MACE-MPA-0 (machine-learned potential) run on Co₂Fe₂NiPd (P4/mmm) finished: average volume per atom = 12.2 Å³ per atom
DFT (PBEsol) run on hcp Cu, (112̄0)-plane biaxial strain: -2.4% finished: average volume per atom = 11.1 Å³ per atom; vs measured: unstrained Cu (Fm-3m): volume = 11.81 Å³/atom (diffraction)
SevenNet-0 (machine-learned potential) run on GeO₆Si₂ (C2), -1% [010] uniaxial strain finished: average volume per atom = 13.6 Å³ per atom
PET-OMat-S (machine-learned potential) run on Au₄GaPb (R3) finished: average volume per atom = 20.7 Å³ per atom
SevenNet-l3i5+D3(BJ) (machine-learned potential) run on ScLuO3 (P3m1) finished: average volume per atom = 11.7 Å³ per atom
DFT (r2SCAN) run on alpha-Ti (P63/mmc) finished: average volume per atom = 17.3 Å³ per atom; vs measured: volume = 17.66 Å³/atom (diffraction)
Stillinger-Weber (force field) run on HgS₂Zn (P3m1), (0001)-plane biaxial strain: -2.4% finished: average volume per atom = 21.8 Å³ per atom
DFT (LDA) run on HgI₂NSb (Amm2) finished: average volume per atom = 30.4 Å³ per atom
rigid-ion Morse (force field) run on O₄SiSn (Pc) (remark: doubtful: it relaxed to a cell whose proportions differ from the given one's by over 8%) finished: average volume per atom = 16.6 Å³ per atom
GFN1-xTB (tight binding) run on zinc-blende GaAs (F-43m) finished: average volume per atom = 24.1 Å³ per atom; vs measured: volume = 22.59 Å³/atom (diffraction)
DFT (PBEsol) run on Au₂Cl₆CsLi (I4̄m2), P = 1.5 GPa finished: average volume per atom = 26.0 Å³ per atom
rigid-ion Morse (force field) run on wurtzite MgO, P = 1.5 GPa finished: average volume per atom = 11.2 Å³ per atom; vs measured: MgO (Fm-3m) at ambient pressure: volume = 9.34 Å³/atom (296 K, diffraction)
DFT (LDA) run on CO2 (P6222), at 12 GPa finished: average volume per atom = 7.6 Å³ per atom; vs measured: CO2 (Pa-3) at ambient pressure: volume = 14.82 Å³/atom (150 K, diffraction)
DFT (PBE) run on cubic Br₆K₂Sn (Fm3̄m), (110)-plane biaxial strain: -1.5% finished: average volume per atom = 34.9 Å³ per atom
vdW-DF-C09 run on TiWN (Cm) finished: average volume per atom = 12.0 Å³ per atom
DFT (PBE) run on alpha-quartz GeO2 (P3121) finished: average volume per atom = 14.2 Å³ per atom; vs measured: volume = 13.53 Å³/atom (diffraction)
PET-OMat-S (machine-learned potential) run on Ti3W3C5 (Cm) finished: average volume per atom = 11.1 Å³ per atom
DFT (PBEsol) run on AlCu₄Ni₂Pt (R3̄m), P = 6 GPa finished: average volume per atom = 11.5 Å³ per atom
DFT (PBEsol) run on Hg4S3Te (I-42m), +1.2% biaxial strain in the (001) plane finished: average volume per atom = 27.7 Å³ per atom
DFT (PBEsol) run on CuO₁₀Sn₄Zn (Amm2) finished: average volume per atom = 13.2 Å³ per atom
LAK run on half-Heusler CoSbTi, (111)-plane biaxial strain: -2% finished: average volume per atom = 16.9 Å³ per atom
DFT (PBEsol) run on GeO₈Si₃ (P4̄), (001)-plane biaxial strain: +1% finished: average volume per atom = 15.5 Å³ per atom
PET-OMat-S (machine-learned potential) run on In3AlP2As2 (Pmm2) finished: average volume per atom = 26.4 Å³ per atom
PET-MAD-S 1.6 (machine-learned potential) run on Sr2TiNbO6 (P4/mmm), -2.4% uniaxial strain along [001] finished: average volume per atom = 12.4 Å³ per atom
DFT (PBE) run on Li₄Mg₂PbSn (R3̄m), +3% [0001] uniaxial strain finished: average volume per atom = 19.7 Å³ per atom
SevenNet-0 (machine-learned potential) run on rock-salt SrTe (Fm3̄m), -2.4% [001] uniaxial strain finished: average volume per atom = 37.5 Å³ per atom
DFT (PBE) run on W5Mo (Cmmm), -1% uniaxial strain along [100] finished: average volume per atom = 16.0 Å³ per atom
DFT (LDA) run on AgLaO₂ (P6₃/mmc), P = 10 GPa finished: average volume per atom = 17.3 Å³ per atom
DFT (r2SCAN) run on Cd₂SSe (P6₃mc) finished: average volume per atom = 27.0 Å³ per atom
PBE+U run on Cr₃Mn₂O₈V (C2/m) finished: average volume per atom = 11.4 Å³ per atom
DFT (PBE) run on HP3-S₂Si finished: average volume per atom = 23.1 Å³ per atom; vs measured: volume = 21.34 Å³/atom (diffraction)
PET-OMat-S (machine-learned potential) run on GaNi₂Ru (Fm3̄m) finished: average volume per atom = 12.5 Å³ per atom